According to PBEsol, NbVO5 [No. 9] has a formation energy per atom of -2.50 eV/atom.

At the LDA level, SnSiO4 [No. 113] (remark: doubtful: it includes the strain energy of another functional's geometry) shows a formation energy per atom of -2.41 eV/atom.

According to PBE, MgHgS2 [R3m] has a formation energy per atom of -0.76 eV/atom.

At the PBE level, InAl2N2As [No. 156] (remark: doubtful: it includes the strain energy of another functional's geometry) shows a formation energy per atom of -0.30 eV/atom.

According to PBE+D3(BJ), 1T-titanium diselenide has a formation energy per atom of -1.12 eV/atom.

At the PBE level, L12 PdAu3 shows a formation energy per atom of -0.08 eV/atom. As measured, PdAu3 (alloy, Fm-3m) has a formation enthalpy of -32 kJ/mol, or -0.082 eV/atom (298 K, direct reaction calorimetry).

At the PET-OMat-S (machine-learned potential) level, cobalt aluminide [No. 12] shows a formation energy per atom of -0.43 eV/atom. Experiment gives CoAl (Pm-3m) a formation enthalpy of -0.585 eV/atom.

According to LDA, Ga3AsSb2 [Imm2] has a formation energy per atom of -0.19 eV/atom.

At the r2SCAN level, ZrGeO4 [Cmmm] shows a formation energy per atom of -2.66 eV/atom.

At the PBE level, GaAlN2 [No. 31] shows a formation energy per atom of -0.93 eV/atom.

According to PBE, TiAl4 [No. 12] has a formation energy per atom of -0.19 eV/atom.

At the r2SCAN level, Mg4GeSiO8 [No. 156] (remark: doubtful: it includes the strain energy of another functional's geometry) shows a formation energy per atom of -2.79 eV/atom.

At the PBEsol level, CoNiGeSi [No. 26] shows a formation energy per atom of -0.48 eV/atom.

According to PET-OMat-S (machine-learned potential), B11 TiAg [No. 129] has a formation energy per atom of -0.06 eV/atom. In the lab, it shows a formation enthalpy of -3.199 kJ/mol (powder, direct synthesis calorimetry).

At the PBEsol level, Sr2HfTiO6 [No. 87] shows a formation energy per atom of -3.31 eV/atom.

At the PBE+D4 level, Na2LiN3O6 [No. 44] (remark: doubtful: it includes the strain energy of another functional's geometry) shows a formation energy per atom of -0.95 eV/atom.

At the LDA level, W3MoS4Se4 [Pm] (remark: doubtful: it includes the strain energy of another functional's geometry) shows a formation energy per atom of -0.84 eV/atom.

At the PBE level, CsRb3H4 [No. 221] (remark: doubtful: it includes the strain energy of another functional's geometry) shows a formation energy per atom of -0.15 eV/atom.

At the PBEsol level, Co2PAs [Pmn21] shows a formation energy per atom of -0.52 eV/atom.

At the MACE-MPA-0 (machine-learned potential) level, YSc2AlN4 [No. 1] shows a formation energy per atom of -1.58 eV/atom.

At the LDA level, IrGa3 [No. 136] (remark: doubtful: it includes the strain energy of another functional's geometry) shows a formation energy per atom of -0.34 eV/atom. In the lab, it shows a formation enthalpy of -165 kJ/mol (298 K, direct synthesis calorimetry).

At the PBE level, ScInAl4N6 [No. 8] shows a formation energy per atom of -1.18 eV/atom.

At the LDA level, Sc2TaNbO8 [Cm] shows a formation energy per atom of -3.57 eV/atom.

At the PBE+D3(BJ) level, a two-dimensional structure of MgHgI4 [No. 11] (1-layer) shows a formation energy per atom of -0.84 eV/atom.

At the PET-OMat-S (machine-learned potential) level, orthorhombic germanium selenide (remark: doubtful: it includes the strain energy of another functional's geometry) shows a formation energy per atom of -0.22 eV/atom. When GeSe (Pnma) is measured, the formation enthalpy is -50.3 kJ/mol (298.15 K, fluorine combustion calorimetry).

At the PBE level, InGaNAs [P3m1] shows a formation energy per atom of -0.07 eV/atom.

At the RPBE level, CrAu4 [No. 87] (remark: doubtful: it includes the strain energy of another functional's geometry) shows a formation energy per atom of -0.01 eV/atom.

At the optB88-vdW level, HfTaSe4 [P2/m] (remark: doubtful: it includes the strain energy of another functional's geometry) shows a formation energy per atom of -1.06 eV/atom.

At the MS2 level, rock-salt TiN [Fm-3m] (remark: doubtful: it includes the strain energy of another functional's geometry) shows a formation energy per atom of -1.82 eV/atom. Experiment gives it a formation enthalpy of -337.86 kJ/mol, or -1.7508 eV/atom (298 K).

At the PBEsol level, orthorhombic nickel germanide (remark: doubtful: it includes the strain energy of another functional's geometry) shows a formation energy per atom of -0.37 eV/atom.

According to PET-OMAD-S (machine-learned potential), Nb3BC [Pmc21] has a formation energy per atom of -0.52 eV/atom.

At the PBE+D3(BJ) level, In3GaSe4 [Pm] shows a formation energy per atom of -0.49 eV/atom.